Calculated properties

According to HSE06 hybrid DFT, a neutral O monovacancy (site 2 of 5) in PbGe4O9 in C2 (28-atom cell, from the pure elements) (remark: doubtful: it includes the strain energy of another functional's geometry) has a defect formation energy of 3.92 eV.
At the PET-OMat-S (machine-learned potential) level, PdAuNiSn2 in P3m1 shows a heat of formation of -0.25 eV/atom.
At the HSE06 hybrid DFT level, the (100) facet of ordered Cd0.6Hg0.4S0.8Se0.2 in I-4m2 (4.2 Å film) shows a γ_surf of 0.24 J m-2.
According to GGA-PBEsol, the (10-10) surface of Mo2GaC MAX phase in P63/mmc (10.5 Å film) has a γ_surf of 2.88 J m-2.
At the GGA-PBEsol level, the (100) surface of Hf2Ta3VC6 in C2/m (9.4 Å film) shows a γ_surf of 3.77 J m-2.
According to r2SCAN meta-GGA, Ir3Rh2 in I4/mmm has a density of states N(E) averaged over approximately EF ± 0.2 eV of 1.027 states/eV per atom.
At the MGGAC level, the (10-10) surface of BaCu2Si in P63/mmc (7.2 Å film) shows a work function of 2.57 eV.
According to r2SCAN+SOC, a neutral Zn monovacancy (next to 2 Sc, 4 Y and 8 Zn) in YScZn6 in P4/mmm (32-atom cell) has a density of states N(E) averaged over approximately EF ± 0.4 eV of 0.305 states/eV per atom.
Measurements on bulk AgCd2GaSe4 (Pmn21) find a band gap of 1.7 eV (293 K, optical absorption edge). At the HSE06 hybrid DFT level, the (010) facet of AgCd2GaSe4 in Cm (8.4 Å film) shows a calculated direct gap Eg,dir of 2.045 eV.
According to GAM, AuIn in P63/mmc has a density of states N(E) averaged over approximately EF ± 0.4 eV of 0.406 states/eV per atom.
At the MS-B86bl level, neutral interstitial Zr in Ba3ZrTi2O9 in Amm2 (30-atom cell) (remark: doubtful: the moment doesn't fit the electron count, so bands are partly filled on this k-mesh) shows a net μ_spin per cell of 1.876 μB and a largest on-site spin moment of 0.522 μB.
According to GGA-PBEsol, TiAuAl2 in P4/mmm has a density of states N(E) averaged over approximately EF ± 0.4 eV of 0.475 states/eV per atom.